First-principles data

r2SCAN+U, harmonic run on NdCu3Al4O12 (Im-3) finished: lowest q = 0 optical phonon wavenumber at the r2SCAN+U level (negative for an unstable mode) = 157 cm⁻¹, highest zone-centre mode frequency from r²SCAN+U, neglecting LO–TO splitting = 676 cm⁻¹, min ωph(q) over cell-doubling q (r2SCAN+U, < 0 if imaginary) = 119 cm⁻¹, lowest phonon frequency ω_min in r2SCAN+U (negative if imaginary, otherwise set to 0) = 0 cm⁻¹, maximum phonon frequency ω_max calculated with r²SCAN+U = 719 cm⁻¹, centroid of the r2SCAN+U phonon DOS = 433 cm⁻¹
r2SCAN+U, harmonic run on columbite-type zinc metavanadate finished: lowest q = 0 optical phonon wavenumber at the r2SCAN+U level (negative for an unstable mode) = 68 cm⁻¹, highest zone-centre mode frequency from r²SCAN+U, neglecting LO–TO splitting = 931 cm⁻¹, min ωph(q) over cell-doubling q (r2SCAN+U, < 0 if imaginary) = 34 cm⁻¹, lowest phonon frequency ω_min in r2SCAN+U (negative if imaginary, otherwise set to 0) = 0 cm⁻¹, maximum phonon frequency ω_max calculated with r²SCAN+U = 932 cm⁻¹, centroid of the r2SCAN+U phonon DOS = 401 cm⁻¹; vs experiment: ZnV2O6 (C2/m): highest zone-centre phonon = 914 cm⁻¹ (powder, Raman)
r2SCAN+U, harmonic run on double perovskite strontium magnesium molybdenum oxide (I4/m), element: Sr finished: lowest q = 0 optical phonon wavenumber at the r2SCAN+U level (negative for an unstable mode) = 32 cm⁻¹, highest zone-centre mode frequency from r²SCAN+U, neglecting LO–TO splitting = 824 cm⁻¹, min ωph(q) over cell-doubling q (r2SCAN+U, < 0 if imaginary) = 35 cm⁻¹, lowest phonon frequency ω_min in r2SCAN+U (negative if imaginary, otherwise set to 0) = 0 cm⁻¹, maximum phonon frequency ω_max calculated with r²SCAN+U = 824 cm⁻¹, centroid of the r2SCAN+U phonon DOS = 334 cm⁻¹
r2SCAN+U, harmonic run on Li2Ni3O5 (C2/m) finished: lowest q = 0 optical phonon wavenumber at the r2SCAN+U level (negative for an unstable mode) = 228 cm⁻¹, highest zone-centre mode frequency from r²SCAN+U, neglecting LO–TO splitting = 542 cm⁻¹, min ωph(q) over cell-doubling q (r2SCAN+U, < 0 if imaginary) = -196 cm⁻¹, lowest phonon frequency ω_min in r2SCAN+U (negative if imaginary, otherwise set to 0) = -196 cm⁻¹, maximum phonon frequency ω_max calculated with r²SCAN+U = 567 cm⁻¹